Calculations on Ag5CuIn2 (Pmm2) with GGA-PBE yield a density of 9.465 g/cm³, a mean distance to the nearest neighbour of 2.906 Å, a lattice constant a of 4.781 Å, a lattice constant b of 5.901 Å, a lattice constant c of 5.177 Å and a mean distance from the In site to its 12 nearest neighbours of 2.962 Å.
Calculations on Fe (I4/mmm) with r²SCAN yield a volume of 11 Å³ per atom. Experimentally, Fe (Im-3m) has a volume of 11.84 Å³/atom (diffraction).
Calculations on Ag2CuPb (P-6m2, hexagonal) (under 4 GPa) with GGA-PBEsol yield a volume of 18 Å³ per atom.
With PBE+U, we obtain for PbSrTi2O6 (Fm-3m) (remark: doubtful) a mean electron effective mass of 0.74 electron masses.